Simulation summary

- tetragonal perovskite KNbO3, +2% strain applied along the [100] axis: PBEsol strain energy 4.917 meV per atom, applied uniaxial stress (σ > 0 for tension) 6.503 GPa
- Ag2CuClBr2 (P3m1, no. 156): PET-OMat-S (machine-learned potential) frequency of the lowest Γ-point optical mode (negative values denote imaginary frequencies) -53.86 cm^-1
- CSi3 (P3m1, no. 156): r2SCAN aggregate shear-wave velocity V_S 5.250 km s⁻¹, elastic Debye temperature θ_D 707.5 K
- ilmenite MgTiO3: rigid-ion Morse (force field) bulk modulus B_0 165 GPa [experiment: bulk modulus = 161 GPa (single crystal, high-pressure single-crystal X-ray diffraction)]